According to r2SCAN, v_Ge^0 (site 5 of 6) in trigonal SnGe3 (space group P3m1) (32-atom cell) (remark: doubtful: a label or description may not fit the structure that was computed) has a mean outward shift of the defect site's first shell of neighbours of -0.590 Å and a largest shift of a host atom of 2.084 Å.
According to MACE-MPA-0 (machine-learned potential), trigonal HgMg3S2Se2 (space group P3m1) has a volume of 26.2 Å³/atom.
At the r2SCAN level, a (010) slab of wolframite-type InTaO4 (17.4 Å film) (remark: doubtful: it includes the strain energy of another functional's geometry) shows a surface energy of 0.97 J/m2.
According to PBEsol, CdZnO2 (space group P3m1) has a volume of 13.9 Å³/atom.
At the PBE+D3(BJ) level, tetradymite-type Sb2SeTe2 (space group R-3m) shows a lattice constant a of 4.188 Å, a lattice constant c of 29.30 Å, a density of 6.465 g/cm³, a mean distance to the nearest neighbour of 2.987 Å and a mean spacing of the layers of 9.767 Å. In experiments on it, a = 4.188, c = 29.937 Å (302 K, diffraction).
At the rev-vdW-DF2 level, v_Hf^0 in a sheet of HfTiTe4 (36-atom cell) shows a theoretical gap between filled and empty levels of 0.000 eV.
At the PBE+D3(BJ) level, a freestanding sheet of 3R-WS2 (2 layers) shows a mean distance to the nearest neighbour of 2.409 Å, a height between the outermost atoms of 9.216 Å and a mean spacing of the layers of 6.065 Å.
At the r2SCAN level, a (110) slab of HfNiSn half-Heusler (8.6 Å film) shows a work function of 4.21 eV.
According to PBEsol+D3, v_Ga^0 (site 2 of 4) in monoclinic Ga4As3P (space group Cm) (32-atom cell, from the pure elements) (remark: doubtful: it includes the strain energy of another functional's geometry) has a formation energy of 3.22 eV.
At the PBEsol level, S_Zn^0 in zinc blende ZnS (32-atom cell) shows a theoretical widest gap near the Fermi level of 1.468 eV and a theoretical gap between filled and empty levels of 1.468 eV. As measured, undoped ZnS (cubic, F-43m) has a band gap of 3.67 eV (298 K).
According to PBE+D3(BJ), a sheet of Zn2Sn2Se3Te3 (space group Cm) (2 layers) (remark: doubtful) has a work function of 4.67 eV.
At the LDA level, a (110) slab of cubic IrInBi (space group F-43m) (11.4 Å film) shows a surface energy of 0.97 J/m2.
At the r2SCAN level, a (11-20) slab of ferroelectric LiTaO3 (space group R3c) (7.8 Å film) shows an ionization potential of 7.33 eV.
According to PBE, a (11-20) slab of WC-type NbN (space group P-6m2) (7.4 Å film) has a mean distance to the nearest neighbour of 2.144 Å, a distance between the film's outermost nuclei of 5.719 Å and a shortest distance between two atoms of 2.053 Å.
According to PBEsol, a (11-20) slab of rhombohedral NiAl3 (space group R-3m) (4.2 Å film) has a work function of 4.47 eV.
At the PBE level, GaInAsSb (space group P3m1) shows a volume of 29.8 Å³/atom.
According to PET-OMat-S (machine-learned potential), a (010) slab of orthorhombic PtNiGe2 (space group Pmc21) (11.9 Å film) has a surface energy of 1.45 J/m2.
According to PBE, the (010) surface of AgCuO2 (space group C2/m) (8.5 Å film) has a surface energy of 1.17 J/m2.
At the PBE level, a (110)-oriented film of Ni2ZnGa (about 8 Å thick) shows a work function of 4.72 eV.
At the PBE level, v_Ni^0 in ε-FeSi-type NiSi (32-atom cell) shows a density of states within about 0.4 eV of the Fermi level of 0.395 states/eV per atom.
According to r2SCAN, Li2TaNbO6 (space group R3) has a bulk modulus of 125 GPa.
At the PBE level, Pt substituting for Ni in IrNiSi2 (space group Pmn21) (25% Pt) shows a lattice constant a of 3.492 Å, a lattice constant b of 5.322 Å, a lattice constant c of 5.978 Å, a mean distance from the doped site to its 10 nearest neighbours of 2.651 Å and a change in volume per atom of 2.575 %.
According to LDA, a freestanding sheet of monoclinic InBr3 (space group C2/m) (1 layer) has an electron affinity of 4.32 eV.
According to PBE, monoclinic HfSnTe2Se2 (space group C2) has a volume of 38.4 Å³/atom.
At the vdW-DF-cx level, Zn_In in rhombohedral InAlO3 (space group R32) (1 in 8) (remark: doubtful: it includes the strain energy of another functional's geometry) shows a substitution energy of 1.59 eV.
According to r2SCAN, orthorhombic Ti3CoPt2GeSi2 (space group Amm2) (remark: doubtful: it includes the strain energy of another functional's geometry) has a formation energy of -0.85 eV/atom.
At the PBE level, Nb2WMo2 (space group I4/mmm) shows a theoretical band gap of 0.00 eV.
According to PET-MAD-S 1.6 (machine-learned potential), Tl_In^0 in tetragonal TlInSe2 (space group I4/mcm) (32-atom cell, from the pure elements) has a formation energy of 1.13 eV.
At the PBE level, Ba3SrBi2 (space group Immm) shows a density of states within about 0.2 eV of the Fermi level of 0.482 states/eV per atom.
According to HSE06@PBE, Zn substituting for Cd in CdCl2 (space group C2/m) (1 in 12) has a theoretical widest gap near the Fermi level of 4.723 eV and a theoretical gap between filled and empty levels of 4.723 eV. When undoped CdCl2 (R-3m) is measured, the band gap is 6.4 eV (single crystal, near-normal-incidence reflectance).
At the PBE level, Hf4TeS3O20 (space group Pm) shows a formation energy of -2.18 eV/atom.
At the WC level, a (001) slab of tetragonal CoAl2 (space group I4/mmm) (12.4 Å film) shows a density of states within about 0.2 eV of the Fermi level of 0.764 states/eV per atom.